Calculated properties

With DFT-r2SCAN, we obtain for V₅Ru (Cmmm, No. 65) (-1.5% biaxial strain in the (100) plane) a mean atomic volume of 13.0 Å³/atom.

Calculations on CuIr₂ (P3̄m1, No. 164) with PET-OMat-S (machine-learned potential) yield a mean atomic volume of 13.8 Å³/atom.

Calculations on Ge₅Si₂C (Cmm2, No. 35) with MS-B86bl yield a mean atomic volume of 19.0 Å³/atom.

With BEEF-vdW, we obtain for AgHg2GaTe4 (I-42m) (+1.2% biaxial strain in the (001) plane) a mean atomic volume of 35.6 Å³/atom.

Experiment gives unstrained AuSn2 (Pbca) a volume of 23.88 Å³/atom (diffraction). With PET-OMat-S (machine-learned potential), we obtain for AuSn₂ (Pnnm, No. 58) (+3% biaxial strain in the (010) plane) (remark: doubtful: it relaxed to a cell whose proportions differ from the given one's by over 8%) a mean atomic volume of 27.2 Å³/atom.

With DFT-PBEsol, we obtain for Er₂SbSe (R3̄m, No. 166) a mean atomic volume of 26.6 Å³/atom.

With MACE-MPA-0 (machine-learned potential), we obtain for Ti₂Nb₂Ru (R3̄m, No. 166) a mean atomic volume of 16.6 Å³/atom.

Calculations on Mg2Sc6N (Fm-3m) with HISS yield a mean atomic volume of 21.2 Å³/atom.

In the lab, Ba2CrO4 (Pna21) shows a volume of 16.76 Å³/atom (diffraction). Calculations on Ba₂CrO₄ (I4/mmm, No. 139) with SevenNet-l3i5 (machine-learned potential) yield a mean atomic volume of 15.7 Å³/atom.

With PBEsol+D3, we obtain for Te2P2Se (R-3m) a mean atomic volume of 23.5 Å³/atom.

With MS0, we obtain for SrCa₂Se₃ (Immm, No. 71) a mean atomic volume of 28.2 Å³/atom.

Calculations on TaNbCrRu (P4mm, No. 99) with DFT-PBEsol yield a mean atomic volume of 14.9 Å³/atom.

With SevenNet-0 (machine-learned potential), we obtain for TiCrN₂ (C2/m, No. 12) a mean atomic volume of 8.9 Å³/atom.

With HISS, we obtain for In₂ZnSnN₄ (Pm, No. 6) a mean atomic volume of 14.2 Å³/atom.

With DFT-r2SCAN, we obtain for BeS (P42/mnm) (+1% uniaxial strain along [001]) a mean atomic volume of 15.2 Å³/atom.

With PET-MAD-S 1.6 (machine-learned potential), we obtain for CdBe₄S₄Se (R3m, No. 160) a mean atomic volume of 16.8 Å³/atom.